Task: estimate the r²SCAN+D3(BJ) result for rock-salt ZnS [Fm-3m].
Answer: volume 15.9 Å^3/atom
In experiments on ZnS (P63mc), the volume is 19.81 Å³/atom (diffraction).